DFT results

| formula | space group | measured | method | atomic volume [Å³ per atom] |
|---|---|---|---|---|
| Zr2Ga | I4/mmm | Zr2Ga (I4/mcm): volume 20.39 Å³/atom (diffraction) | optB86b-vdW | 19.7 |